wurtzite magnesium selenide, biaxial ε∥ = -3%, (10-10) plane / HSE / volume 25.6 Å³ per atom
SnPtS3Te (Cm) / rVV10 (remark: doubtful: it relaxed to a cell whose proportions differ from the given one's by over 8%) / volume 23.2 Å³ per atom
Ge3S3Se2Te (P3m1) / optB88-vdW / density of states within about 0.2 eV of the Fermi level 0.306 states/eV per atom
B2 N1 P1 (P-4m2) / TM / volume 8.6 Å³ per atom
B1 Ga2 In1 N4 (R3m) / DSH / theoretical band gap 2.32 eV
As3 Cs2 Mg4 Na2 P1 (I4mm), external pressure of 4 GPa / PET-MAD-S 1.6+D3(BJ) (machine-learned potential) / volume 24.3 Å³ per atom
Co3 Ir1 Nb2 (R-3m) / PET-OMat-S (machine-learned potential) / shear modulus (Hill average) 109.3 GPa / Young's modulus (Hill average) 283.2 GPa / elastic constant C11 384.5 GPa / elastic constant C12 151.5 GPa / elastic constant C13 164.8 GPa / elastic constant C33 341.3 GPa
indium arsenate (Cmcm) / WC / bulk modulus 66 GPa
W6B3C (Amm2) / MACE-MPA-0 (machine-learned potential) / volume 11.3 Å³ per atom
C1 Ge2 Sn1 (R3m), external pressure of 2 GPa / vdW-DF-cx / density of states within about 0.2 eV of the Fermi level 0.088 states/eV per atom
Al4 Ir1 Ni2 Rh1 (Pmm2) / AM05 / volume 12.6 Å³ per atom
Au3 V4 (P6/mmm) / GGA-PBEsol / volume 15.4 Å³ per atom
Cd1 Mg2 O4 Zn1 (Cm) / PBEsol+U / theoretical band gap 1.52 eV
Au4 Cd2 La5 Y1 (I4mm), constrained to the La5YAu4Zn2 lattice / r²SCAN / mean distance to the nearest neighbour 3.168 Å / mean distance from the Cd site to its 14 nearest neighbours 3.480 Å
c-boron nitride, +0.75% [110]/[001] shear strain / rSCAN / theoretical smallest direct gap 9.376 eV [lab value: BN (hexagonal (layered), P63/mmc): smallest direct gap = 6.42 eV (film, 300 K, photocurrent excitation spectroscopy)]
MgCdS2 (Pmmn) / GGA-PBEsol / energy of formation -1.01 eV per atom